DFT results

PET-OMAD-S (machine-learned potential) predicts that CaC2-type yttrium dicarbide (remark: without LO-TO splitting) has a highest-frequency Γ mode without LO–TO splitting of 1641 cm-1.
PBEsol predicts that monoclinic CuCsH₂O₂ in C2, No. 5 (remark: without LO-TO splitting) has a highest-frequency Γ mode without LO–TO splitting of 3588 cm-1.
CHGNet 0.3.0+D3(BJ) (machine-learned potential) gives Sr2NCl in R-3m (remark: without LO-TO splitting) a highest-frequency Γ mode without LO–TO splitting of 303 cm-1.
CHGNet 0.3.0 (machine-learned potential) predicts that hexagonal diamond silicon (+2.4% uniaxial strain along [1-100], other dimensions held) (remark: without LO-TO splitting) has a highest-frequency Γ mode without LO–TO splitting of 375 cm-1. In the lab, unstrained Si (4-layer polytype, P63/mmc) shows a highest zone-centre phonon of 516 cm⁻¹ (powder, Raman at room temperature).
PBEsol predicts that tetragonal ordered Sc₀.₅In₀.₅N in P4/mmm, No. 123 (+1% uniaxial strain along [110], other dimensions held) (remark: without LO-TO splitting) has a highest-frequency Γ mode without LO–TO splitting of 505 cm-1.
SevenNet-l3i5 (machine-learned potential) predicts that L1₀-ordered AgAu (+1% biaxial strain in the (100) plane) (remark: without LO-TO splitting) has a highest-frequency Γ mode without LO–TO splitting of 146 cm-1.
PBEsol predicts that Li2SbPO6 in R-3 (remark: without LO-TO splitting) has a highest-frequency Γ mode without LO–TO splitting of 818 cm-1.
PET-OMat-S (machine-learned potential) gives monoclinic CrWO₆ in P2₁, No. 4 (remark: without LO-TO splitting) a highest-frequency Γ mode without LO–TO splitting of 1022 cm-1.
PBE+D3(BJ) gives ZnSn3O4 in I4mm (+1% uniaxial strain along [001]) (remark: without LO-TO splitting) a highest-frequency Γ mode without LO–TO splitting of 552 cm-1.
MACE-MPA-0 (machine-learned potential) gives Sr2RuSnO6 in P4/mmm (remark: without LO-TO splitting) a highest-frequency Γ mode without LO–TO splitting of 741 cm-1.
MACE-MPA-0 (machine-learned potential) predicts that orthorhombic ScYLa₂O₆ in Amm2, No. 38 (remark: without LO-TO splitting) has a highest-frequency Γ mode without LO–TO splitting of 594 cm-1.
r2SCAN+rVV10 predicts that hexagonal BAs (boron arsenide) in P6̄m2, No. 187 (remark: without LO-TO splitting) has a highest-frequency Γ mode without LO–TO splitting of 849 cm-1. In the lab, BAs (zinc blende, F-43m) shows a highest zone-centre phonon of 698 cm⁻¹ (single crystal, 294 K, Raman spectroscopy).
PET-OMat-S (machine-learned potential) predicts that monoclinic FeKTe₂ in C2/c, No. 15 (remark: without LO-TO splitting) has a highest-frequency Γ mode without LO–TO splitting of 247 cm-1.
PBEsol gives tetragonal AlBN₂ in P4̄m2, No. 115 (+1.2% shear strain between [100] and [001]) (remark: without LO-TO splitting) a highest-frequency Γ mode without LO–TO splitting of 940 cm-1.
r2SCAN predicts that zinc-blende CdSe in F-43m (at 4 GPa) (remark: without LO-TO splitting) has a highest-frequency Γ mode without LO–TO splitting of 183 cm-1. In the lab, CdSe (zincblende, F-43m) at ambient pressure shows a zone-centre TO phonon of 169 cm⁻¹ (300 K).
SevenNet-l3i5 (machine-learned potential) gives trigonal RuW₃CN₃ in P3m1, No. 156 (remark: without LO-TO splitting) a highest-frequency Γ mode without LO–TO splitting of 724 cm-1.
PBEsol gives tetragonal KCsHCl in P4mm, No. 99 (+1.2% uniaxial strain along [001]) (remark: without LO-TO splitting) a highest-frequency Γ mode without LO–TO splitting of 546 cm-1.
r2SCAN predicts that tetragonal CaC₂ (calcium acetylide) in I4/mmm, No. 139 (remark: without LO-TO splitting) has a highest-frequency Γ mode without LO–TO splitting of 1912 cm-1. Measurements on CaC2 (I4/mmm) find a highest zone-centre phonon of 1858 cm⁻¹ (Raman).
PBEsol predicts that monoclinic ScY₂BN₄ in Cm, No. 8 (remark: without LO-TO splitting) has a highest-frequency Γ mode without LO–TO splitting of 1607 cm-1.
LDA predicts that CdTiPAs in R3m (remark: without LO-TO splitting) has a highest-frequency Γ mode without LO–TO splitting of 434 cm-1.
PET-MAD-S 1.6 (machine-learned potential) predicts that CuPt-ordered GaP₀.₅As₀.₅ (+1.5% biaxial strain in the (0001) plane) (remark: without LO-TO splitting) has a highest-frequency Γ mode without LO–TO splitting of 340 cm-1.
PBEsol gives cubic RbPbI3 in Pm-3m (remark: without LO-TO splitting) a highest-frequency Γ mode without LO–TO splitting of 79 cm-1.
optB88-vdW predicts that tetragonal ordered MgS₀.₂₅Te₀.₇₅ in P4̄m2, No. 115 (+1.5% biaxial strain in the (001) plane, other dimensions held) (remark: without LO-TO splitting) has a highest-frequency Γ mode without LO–TO splitting of 309 cm-1.
PBE predicts that cubic CoVSi in F4̄3m, No. 216 (remark: without LO-TO splitting) has a highest-frequency Γ mode without LO–TO splitting of 359 cm-1.
LDA gives trigonal ordered MoS₀.₅SeTe₀.₅ in P3m1, No. 156 (+1.5% biaxial strain in the (0001) plane) (remark: without LO-TO splitting) a highest-frequency Γ mode without LO–TO splitting of 418 cm-1.
PBE gives a sheet of PbCl2 (remark: without LO-TO splitting) a highest-frequency Γ mode without LO–TO splitting of 177 cm-1.
rVV10 predicts that SiS2-type beryllium chloride (-2% biaxial strain in the (100) plane) (remark: without LO-TO splitting) has a highest-frequency Γ mode without LO–TO splitting of 679 cm-1.
LDA predicts that rutile germanium oxide (-1% uniaxial strain along [001]) (remark: without LO-TO splitting) has a highest-frequency Γ mode without LO–TO splitting of 855 cm-1. In the lab, unstrained GeO2 (rutile, P42/mnm) shows a highest zone-centre phonon of 870 cm⁻¹ (single crystal, B2g, Raman).
PBEsol gives rock-salt zirconium mononitride in Fm3̄m, No. 225 (remark: without LO-TO splitting) a highest-frequency Γ mode without LO–TO splitting of 500 cm-1.
PBEsol predicts that triclinic TeSe₅ in P1, No. 1 (-1% uniaxial strain along [001]) (remark: without LO-TO splitting) has a highest-frequency Γ mode without LO–TO splitting of 206 cm-1.
SevenNet-0 (machine-learned potential) predicts that rhombohedral PbCdSSe in R3m, No. 160 (remark: without LO-TO splitting) has a highest-frequency Γ mode without LO–TO splitting of 207 cm-1.
MACE-MPA-0 (machine-learned potential) predicts that tetragonal NbZrO₄ in P4̄m2, No. 115 (remark: without LO-TO splitting) has a highest-frequency Γ mode without LO–TO splitting of 566 cm-1.